Calculated properties

HSE06 predicts that Al2Ti2O7 (C2/m) has a calculated bandgap of 4.6 eV.
MN12-SX gives HfTa2SiC4 (P3m1) (on the lattice of HfTi2SiC4) a calculated bandgap of 0.0 eV.
r²SCAN gives IrB (P-6m2) a calculated bandgap of 0.0 eV.
GW (G0W0@r²SCAN) predicts that orthorhombic AgCNS (Pnnm) (+2% uniaxial strain along [001]) has a calculated bandgap of 3.9 eV. In the lab, AgCNS (C2/c) shows a band gap of 3.4 eV (powder, nanostructure, diffuse reflectance).
DD-RSH-CAM predicts that C8H24Al2N2 (P21/c) has a calculated bandgap of 8.9 eV.
HSE06 predicts that BaHSeBr (P63mc) has a calculated bandgap of 4.3 eV.
HSE06 gives CsRbAg6Te4 (C2/m) (-0.8% uniaxial strain along [001]) a calculated bandgap of 2.7 eV.
SOGGA gives Rb2I3BrF2 (I4mm) a calculated bandgap of 1.1 eV.
AM05 predicts that wurtzite CdO (P63mc) has a calculated bandgap of 0.0 eV. Measurements on CdO (Fm-3m) find an optical gap of 2.5 eV.
r²SCAN predicts that BaCr2O5 (Pmmn) (+1.5% uniaxial strain along [001]) has a calculated bandgap of 1.0 eV.
HISS gives Ti2Ag (Cmmm) a calculated bandgap of 0.0 eV.
HSE06 predicts that Cs2PdO2 (Immm) (on the lattice of Rb2PdO2) has a calculated bandgap of 2.7 eV.
r²SCAN gives ordered PdTe0.5Se0.5S (P1) a calculated bandgap of 0.5 eV.
PBEsol predicts that Cu8Ge (I4/mmm) (+1% biaxial strain in the (001) plane, other dimensions held) has a calculated bandgap of 0.0 eV.
HSE06 gives β-TaNO (P21/c) (+1.5% shear strain between [001] and [010]) a calculated bandgap of 3.2 eV. Measurements on unstrained TaNO (P21/c) find a band gap of 2.5 eV (approximate value).
HSE06+D3(BJ) predicts that Bi2Te3-type In2Te3 (+2.25% shear strain between [1-100] and [11-20]) has a calculated bandgap of 0.0 eV. As measured, unstrained In2Te3 (sphalerite, high-temperature, F-43m) has a band gap of 1.0 eV (298 K, approximate).
HISS gives RhTi4Al5 (P4/mmm) a calculated bandgap of 0.0 eV.
MS-PBEl predicts that Ga7P5As2 (I-4m2) has a calculated bandgap of 1.7 eV.
BLYP+D3(BJ) gives SeO2Cl2 (Fdd2) (remark: doubtful: it relaxed to a cell whose proportions differ from the given one's by over 8%) a calculated bandgap of 1.0 eV.
vdW-DF-C09 predicts that α-PbO2-type SnO2 (-2.4% uniaxial strain along [001]) has a calculated bandgap of 1.2 eV. Experimentally, SnO2 (Pbcn) has a band gap of 3.74 eV (film, optical transmission).
HSE06+D3(BJ) predicts that ZrW2Se8 (P-3m1) has a calculated bandgap of 0.8 eV.
HSE06 predicts that ordered LaSb2O4Br0.5Cl0.5 (I4/mmm) has a calculated bandgap of 1.3 eV.
HSE06 predicts that ordered Pb3Zn2Se2Te0.5S2.5 (Pm) (on the lattice of Pb6Sn4Se4TeS5) has a calculated bandgap of 1.4 eV.
HSE06 gives ordered Sr0.5Ca0.5AuPb (P-3m1) (on the lattice of SrCaAu2Sn2) a calculated bandgap of 0.0 eV.